Simulation summary

- WSe₂ (P6₃/mmc, No. 194), lattice fixed to that of WS₂: rev-vdW-DF2 (remark: without LO-TO splitting) highest optical phonon frequency at Γ 319 cm^-1 [measured: unstrained WSe2 (P63/mmc): highest zone-centre phonon = 310 cm⁻¹ (resonant Raman scattering)]
- Rb₄Si₂GeCS₂ (Cm, No. 8), +2.4% [100] uniaxial strain, lateral dimensions fixed: PBE+D3 average electron effective mass 0.26 m_0
- AlBN₂ (P3m1, No. 156): PBEsol (remark: doubtful) average electron effective mass 0.62 m_0
- FeSi-type OsSi (P2₁3, No. 198), biaxially strained by -2% in the (111) plane: B3LYP calculated band-gap energy 1.42 eV [measured: unstrained OsSi (P213): band gap = 0.34 eV (direct)]
- Ni (Fm-3m): LDA average volume per atom 10.0 A^3/atom [measured: volume = 10.94 Å³/atom (293 K, diffraction)]
- BiSbTe₃, two-dimensional structure, in-plane εxx = εyy = -1.5%: PBE+D3 EA 4.20 eV
- Sr₃AsSb (Pm3̄m, No. 221), lattice fixed to that of Ca₃AsSb: PBEsol calculated band-gap energy 0.24 eV
- CaVSnO5 (C2/c): PBE+U average volume per atom 13.8 A^3/atom